| compound | space group | case | method | remark | result | experimental value |
|---|---|---|---|---|---|---|
| HfSnGe3SiN8 | Pm | - | PBE | - | average bond length from Sn to its 4 closest atoms 2.040 angstrom; average bond length from Hf to its 4 closest atoms 2.008 angstrom | - |
| RbLuSe2 | No. 166 | As_Se defect, 1 out of 14 | PBE | - | length of lattice vector a 4.181 angstrom; c-axis length 23.86 angstrom; ⟨d⟩ from the doped site to its 3 NNs 2.847 angstrom; volume change per atom 0.471 % | - |
| chalcopyrite AgInSe2 (110) surface | No. 122 | 10.9 Å thick film | HSE06 | - | CBM depth below vacuum 4.5 eV | - |
| WSi2 | - | (001) thin film, ≈12 Å thick, Si → Ge substitution at the outermost Si sites | PBEsol | - | mean nearest-neighbor separation 2.604 angstrom; thickness between the outermost atoms 10.69 angstrom; substituent–host NN distance in the slab 2.701 angstrom | - |
| NbMo2 (0001) surface | No. 164 | 11.2 Å thick film | PBE | - | work function 3.9 eV | - |
| Al2PAs | No. 6 | - | r2SCAN | - | length of lattice vector a 6.825 angstrom; length of lattice vector b 3.941 angstrom; c-axis length 9.649 angstrom | - |
| hcp Mg | - | - | r2SCAN+rVV10 | - | mean density of states in a window of roughly ±0.4 eV centred on E_F 0.353 states/eV per atom | - |
| K2TiF6 | No. 164 | - | SevenNet-0 (machine-learned potential) | - | average volume per atom 16 Å³/atom | volume 14.63 Å³/atom (diffraction) |
| Cd2MnS3 | No. 156 | P_S defect (next to 3 Cd and 1 Mn), 1 out of 12 | PBEsol | not the ground state; doubtful: it includes the strain energy of another functional's geometry | substitutional energy 1.9 eV | - |
| In4Ga4P2SbAs5 | No. 42 | - | PBE | - | calculated density 5.061 g cm⁻³; mean nearest-neighbor separation 2.535 angstrom; length of lattice vector a 8.420 angstrom; length of lattice vector b 8.424 angstrom; c-axis length 23.99 angstrom; average bond length from As to its 4 closest atoms 2.587 angstrom | - |
| Ga2AlP3 (100) surface | No. 119 | 5.8 Å thick film | PBEsol | - | CBM depth below vacuum 5.2 eV | - |
| alpha-SnSe | - | 2D sheet, 3 layers thick | rev-vdW-DF2 | - | calculated direct gap E_g,dir 0.887 eV | bulk SnSe (orthorhombic layered Pmcn, Pnma): smallest direct gap 1.05 eV (300 K, polarised white-light reflection/transmission) |